CaInBr$_3$ in Cmcm by r2SCAN+rVV10 -> volume 31.7 Å³/atom
Cs3FeO3 in P-62m by r2SCAN -> volume 25.4 Å³/atom
CaGe$_2$F$_6$ in Pmn2$_1$ by PBE -> volume 23.7 Å³/atom
MgBe$_2$Al$_2$C$_3$ in P$\bar{3}$m1 by r2SCAN -> volume 9.8 Å³/atom
Mn$_2$OI$_2$ in I4/mmm by HSE06 -> volume 27.9 Å³/atom
hexagonal BaCl$_2$ by r2SCAN+rVV10 -> volume 28.8 Å³/atom [experiment: BaCl2 (Fm-3m): volume 32.95 Å³/atom (diffraction)]
ThFeCoAs$_2$ in P4/nmm by r2SCAN -> volume 16.6 Å³/atom
Cs$_2$BaTe$_2$ in P$\bar{3}$m1 by r2SCAN -> volume 50.9 Å³/atom